Simulation summary

crystal & space group & method & result & experimental value \\
\hline
fluorite O₂Th & - & r²SCAN0 & unit-cell edge length a 5.582 Å & a = 5.595 Å (thorianite, fluorite type) \\
ScF3 & Pm-3m & PBE+D3 & bulk modulus B_0 92 GPa & bulk modulus 60 GPa (powder, high-pressure diffraction in silicone oil) \\